Formula	Space group	Method	Remark	Result	experiment
In5Ga3S8	P3m1	LDA	doubtful: it includes the strain energy of another functional's geometry	energy of formation -0.62 eV/atom	-
rock-salt GaTe	Fm-3m	rev-vdW-DF2	-	volume 25.5 Å³/atom	GaTe (C2/m): volume 29.94 Å³/atom (diffraction)